tetragonal ordered AlP0.4As0.6 (I-4m2), -2% strain applied along the [100] axis / hybrid DFT (HSE06) / computed smallest valence-to-conduction band gap at the same k-point 2.174 eV
orthorhombic ordered Zr0.5Ti0.5O2 (Cmmm), under biaxial strain of +2% in the (001) plane / hybrid DFT (HSE06) / computed smallest valence-to-conduction band gap at the same k-point 3.745 eV [experimental value: unstrained Zr0.5Ti0.5O2 (alloy, Pbcn): band gap = 3.65 eV (diffuse reflectance at room temperature)]
In6P3As2Sb (P-4m2), +4.5% shear strain between [100] and [001] / r2SCAN0 / computed smallest valence-to-conduction band gap at the same k-point 1.468 eV
tetragonal perovskite barium titanium oxide, at the lattice parameters of PbTiO3 / DFT-PBEsol / computed smallest valence-to-conduction band gap at the same k-point 2.510 eV [experimental value: unstrained BaTiO3 (tetragonal, P4mm): smallest direct gap = 3.05 eV (single crystal, 298 K, from k^2 extrapolation, optical absorption edge)]
trigonal GaAl2As3 (P3m1), +2.4% (0001) biaxial strain, out-of-plane dimension fixed / hybrid DFT (HSE06) / computed smallest valence-to-conduction band gap at the same k-point 1.467 eV
cubic Rb2AgInF6 (Fm-3m) / PBEsol+D3 / computed smallest valence-to-conduction band gap at the same k-point 1.526 eV
rhombohedral Tl2CdSe2O6 (R-3m), at the lattice parameters of K2CdSe2O6 / DFT (r2SCAN) / computed smallest valence-to-conduction band gap at the same k-point 3.413 eV
hexagonal HfSiC2 (P63mc), under biaxial strain of +1% in the (0001) plane / GLLB-SC / computed smallest valence-to-conduction band gap at the same k-point 2.315 eV
Al3AsSb2 (P3m1) / DFT (LDA) / computed smallest valence-to-conduction band gap at the same k-point 0.547 eV
cubic lead titanium oxide (Pm-3m) / PBE0 / computed smallest valence-to-conduction band gap at the same k-point 3.474 eV
orthorhombic RbNaGeAs2 (Ima2) / DFT-PBE / computed smallest valence-to-conduction band gap at the same k-point 0.821 eV
rhombohedral SrZrN2 (R-3m) / HSE06@PBE / computed smallest valence-to-conduction band gap at the same k-point 1.798 eV
trigonal Ca6Sb3Br2Cl (P31m), at the lattice parameters of Ca6As3Br2Cl / DFT (r2SCAN) / computed smallest valence-to-conduction band gap at the same k-point 1.546 eV
rhombohedral ScAlO3 (scandium orthoaluminate) (R3c) / DFT-PBEsol / computed smallest valence-to-conduction band gap at the same k-point 4.815 eV
rhombohedral lanthanum aluminum oxide (R-3c), under biaxial strain of +1% in the (0001) plane / DFT (LDA) / computed smallest valence-to-conduction band gap at the same k-point 3.915 eV [experimental value: unstrained LaAlO3 (R-3c): band gap = 5.6 eV (single crystal, optical measurement)]
trigonal ordered In0.25Ga0.25Al0.5N (P3m1), under biaxial strain of -1% in the (0001) plane / HSEsol / computed smallest valence-to-conduction band gap at the same k-point 2.225 eV
wurtzite Si0.5Ge0.5, +1.2% strain applied along the [11-20] axis / BLYP / computed smallest valence-to-conduction band gap at the same k-point 0.178 eV
tetragonal Li2PdH4 (I4/mmm), under biaxial strain of -3% in the (001) plane / DFT (r2SCAN) / computed smallest valence-to-conduction band gap at the same k-point 2.442 eV
trigonal InBAlN3 (P3m1) / DFT (r2SCAN) / computed smallest valence-to-conduction band gap at the same k-point 1.292 eV
trigonal LaAgOS (lanthanum silver oxysulfide) (P3m1), under +6.75% shear between [1-100] and [0001] / PW91 / computed smallest valence-to-conduction band gap at the same k-point 0.170 eV
CdCl2 (Pnnm), on the lattice of CaCl2 / DFT (LDA) / computed smallest valence-to-conduction band gap at the same k-point 2.266 eV [experimental value: unstrained CdCl2 (R-3m): band gap = 6.4 eV (single crystal, near-normal-incidence reflectance)]
rhombohedral ordered Cd0.2Hg0.2Zn0.6S (R3m), -2.25% (11-20) biaxial strain, out-of-plane dimension fixed / DFT-PBEsol / computed smallest valence-to-conduction band gap at the same k-point 0.756 eV
monoclinic B12GeC2 (Cm), ε = +2.4% along [001], all other strain components zero / rev-vdW-DF2 / computed smallest valence-to-conduction band gap at the same k-point 2.045 eV
Sr2HfSnO6 (C2/m), +2% biaxial strain in the (001) plane, other dimensions held / HSE06@PBE / computed smallest valence-to-conduction band gap at the same k-point 5.232 eV